Calculated properties

## orthorhombic lead monoxide
r2SCAN, of the electrons alone, at long wavelengths results
refractive index anisotropy (Δn): 0.173
n: 2.493
observed: size of the birefringence = 0.2 (massicot), refractive index = 2.51 (massicot, at 589 nm)

## tetragonal NaGa4 [No. 139]
r²SCAN results
average volume per atom: 19.6 Å3/atom
observed: volume = 19.96 Å³/atom (diffraction)

## tetragonal KHg2Ga2 [No. 139]
GGA-PBE results
average volume per atom: 27.4 Å3/atom

## Na5(CN2)2(N3) [P-1]
r2SCAN+rVV10 results
average volume per atom: 14.9 Å3/atom

## monoclinic LaBiO3 [No. 14]
HSE results
calculated minimum direct energy gap: 4.48 eV

## cubic CaNiO2 [No. 227]
r2SCAN+U results
formation enthalpy: -2.20 eV atom⁻¹

## triclinic KUO2(BO3) [No. 1], treated as non-magnetic
r2SCAN+rVV10 results
calculated minimum direct energy gap: 2.43 eV

## tetragonal tetratantalum hafnium pentacarbide [No. 139]
r²SCAN results
average volume per atom: 11.3 Å3/atom

## Cu3Ga5As2Se6 [P-42m]
HSE results
magnetization M: 0.00 μ_B/atom

## trigonal RbZn2Cl5 [No. 157]
r2SCAN+rVV10 results
calculated minimum direct energy gap: 4.51 eV

## orthorhombic copper diselenide
r2SCAN+rVV10 results
solar-weighted absorptance of a planar surface: 52 %
−Re(ε)/Im(ε) at a wavelength of 633 nm: 0.00
reflectivity R(λ = 633 nm): 30 %

## rhombohedral cesium trifluorostannate [No. 160]
HSE results
calculated band gap: 4.13 eV

## trigonal LBGO [No. 144]
r²SCAN results
ρ_calc: 5.15 g/cm^3
cohesive energy Ec: 6.30 eV atom⁻¹

## Na2PtBr6 [P21/c]
r2SCAN, of the electrons alone, at long wavelengths results
refractive index anisotropy (Δn): 0.041
n: 2.127

## hexagonal NaCuAs [No. 194], wavelength: 1550, thickness: 10
GGA-PBE results
b*: 3
C*ab: 44
solar-weighted absorptance of a planar surface: 47 %
visible light transmittance of a film 10 nm thick: 84 %
spectral bandwidth of optical hyperbolicity: 1.11 eV
reflectance difference between polarizations at 1550 nm: 12 points

## Zn2(NO3)Cl3 [C2]
HSE results
calculated band gap: 5.45 eV

## Ti6AuBi [Pm-3]
PBEsol with the coupling to phonons results
Sommerfeld coefficient: 19.54 mJ/(mol K²)

## monoclinic LiV2O6H [No. 13]
HSE results
calculated minimum direct energy gap: 3.97 eV

## orthorhombic Ba2SbTe2F3 [No. 31], treated as non-magnetic
rev-vdW-DF2 results
ρ_calc: 5.48 g/cm^3

## tetragonal RbMg2Ta3O10 [No. 123]
HSE results
formation enthalpy: -2.63 eV atom⁻¹

## YPS [P21/m]
HSE results
calculated band gap: 0.00 eV

## Li2ZnCl4 [I-42m]
r²SCAN results
formation enthalpy: -1.77 eV atom⁻¹

## ZrSeS [P21/m]
a calculation of masses (PBEsol's bands fitted to HSE06's, without spin-orbit coupling) results
HSE06 conduction-band complexity factor: 3.1
HSE06 electron DOS mass: 1.54 m_e
me* (HSE06, lightest direction): 0.49 m_e
HSE06 conduction-band effective mass in the heavy-mass direction: 2.09 m_e
smallest HSE06-calculated vertical energy difference between the electron band and the next band near the CB edge: 0.00 eV
assured HSE06 conduction-band complexity factor: 2.5

## orthorhombic CsAsO3 [No. 36]
r²SCAN results
ρ_calc: 3.89 g/cm^3
energy relative to competing phases: 7 meV per atom
cohesive energy Ec: 4.08 eV atom⁻¹